Computed values

crystal; symmetry; system; functional; remark; result; expt.
Ti2Co3Ni2Al3; P4mm; at 6 GPa; DFT (r2SCAN); doubtful: the cells may be in different spin or electronic states, so their differences needn't come from the stated change; "reflectance (589 nm) 43.93 %; refractive index n (λ = 589 nm) 3.190; k (589 nm) 2.281; refractive index n (λ = 193 nm) 1.683; k (193 nm) 2.185"; -
MnZn4Sn; R3m; -; PET-OMat-S (machine-learned potential); doubtful; E_form 0.1 eV atom⁻¹; -
monoclinic C2H9N4O4As; Cc; at a pressure of 1 GPa; DD-r²SCANH; -; calculated VBM–CBM gap 8.5 eV; -
tetragonal Ni4ZrHf2As4; I-42m; -; MACE-MPA-0 (machine-learned potential); -; "G_VRH 60.89 GPa; Hill-averaged Young's modulus 158.3 GPa; second-order elastic constant C11 208.7 GPa; second-order elastic constant C12 91.35 GPa; second-order elastic constant C13 91.76 GPa; second-order elastic constant C33 217.2 GPa"; -
monoclinic PdSeBr; C2/m; -; r²SCAN+rVV10; -; cell volume per atom 24 Å³ per atom; -
trigonal AgScSe2; P-3m1; (10-10) biaxial strain, ε = +0.75%; DFT (PBEsol); doubtful; average electron effective mass 0.39 m_0; -
C4H4O2; P21; at 1 GPa; rVV10; -; calculated VBM–CBM gap 3.3 eV; -
monoclinic Co2Mn3; C2/c; -; DFT (PBEsol); -; cell volume per atom 10 Å³ per atom; -
TiGe; P4/mmm; -; rev-vdW-DF2; -; "density of states within about 0.2 eV of the Fermi energy 0.585 states/eV per atom; Fermi velocity averaged over the Fermi surface 4.196 10⁵ m/s"; -
orthorhombic CdPt5; Cmmm; -; LAK; -; "reflectance (589 nm) 69.95 %; refractive index n (λ = 589 nm) 2.323; k (589 nm) 4.459; refractive index n (λ = 193 nm) 1.621; k (193 nm) 1.734"; -
tetragonal AlV2; I4/mmm; -; DFT (PBEsol); without LO-TO splitting; highest phonon wavenumber at q = 0 (without LO–TO splitting) 353 1/cm; -
Co2Se3; P21/m; +1% uniaxial strain along [001], other dimensions held; PBEsol+DMFT; -; "largest paramagnetic-state d-shell local moment at long times 0.146 μ_B; largest instantaneous d-shell magnetic moment 1.371 μ_B; quasiparticle mass enhancement factor m*/m_b 1.277"; -
In3Al3As4Sb2; Cm; -; PET-OMAD-S (machine-learned potential); -; Debye temperature from elastic constants 252.2 K; -
triclinic PdTe2Br6; P-1; -; rSCAN; -; calculated minimum vertical band gap 1.710 eV; -
orthorhombic ScHg2RbTe4; I222; [010]–[100] shear strain: +1.5%; HLE16; -; average electron effective mass 1.17 m_0; -
rhombohedral Bi2CdS4; R-3m; -; r²SCAN+D4; -; average electron effective mass 0.24 m_0; -
Hf2N; I41/amd; +0.8% uniaxial strain along [110]; PET-OMat-S (machine-learned potential); -; cell volume per atom 16 Å³ per atom; -
orthorhombic NiSi2P3; Imm2; uniaxial [001] strain of -3%; rMS-RPBEl; -; density of states within about 0.2 eV of the Fermi energy 0.262 states/eV per atom; -
C2H8N6NiS2; P21/c; at 1 GPa; MGGAC; -; average electron effective mass 3.02 m_0; -
trigonal Bi2BaS6; P-31m; -; DFT (PBEsol); -; lowest ω_opt(Γ) (< 0 if imaginary) 15.87 1/cm; -
CoGeF4; Pmn21; -; DFT (PBEsol); -; E_form -1.7 eV atom⁻¹; -
monoclinic Hg2Cd5STe6; Cm; (001) biaxial strain, ε = +1.2%; hybrid DFT (HSE06); -; "calculated minimum vertical band gap 0.984 eV; ΔE vs. the undeformed cell 1.328 meV atom⁻¹; average of the two in-plane principal stresses (tension taken as positive) 0.646 GPa"; -
rhombohedral Al4CuNi2; R-3m; -; DFT (PBEsol); -; E_form -0.3 eV atom⁻¹; -
magnesium aluminate spinel; Fd-3m; uniaxial [111] strain of -1.5%; MACE-MPA-0 (machine-learned potential); -; cell volume per atom 10 Å³ per atom; unstrained MgAl2O4 (Fd-3m): volume = 9.87 Å³/atom (diffraction)
rhombohedral Ag3Ca4Ge; R-3m; at a pressure of 4.5 GPa; PET-MAD-S 1.6 (machine-learned potential); -; cell volume per atom 22 Å³ per atom; -
zircon-type lutetium orthovanadate; -; -; DFT (PBEsol); doubtful; reciprocal of the direction-averaged inverse hole effective mass 6.748 m_0; -
NbO2; I41/amd; +3% biaxial strain in the (001) plane, other dimensions held; AM05; -; density of states within about 0.2 eV of the Fermi energy 0.337 states/eV per atom; -
β-PbO; Pbcm; +2% uniaxial strain along [010]; DD-RSH-CAM; -; calculated VBM–CBM gap 3.3 eV; unstrained PbO (massicot, Pbcm): band gap = 2.8 eV
tetragonal Au2NiPd3; P4/mmm; -; EAM (force field); -; cell volume per atom 15 Å³ per atom; -
orthorhombic ZnMg3CsSbAs2; Pmm2; -; DFT (r2SCAN); -; calculated VBM–CBM gap 1.1 eV; -
hexagonal Ni6UGe6; P6/mmm; -; hybrid DFT (HSE06); -; total magnetic moment per atom 0.4 μ_B/atom; -
tetragonal yttrium tantalate; P-4m2; -; GLLB-SC; -; reciprocal of the direction-averaged inverse hole effective mass 1.518 m_0; -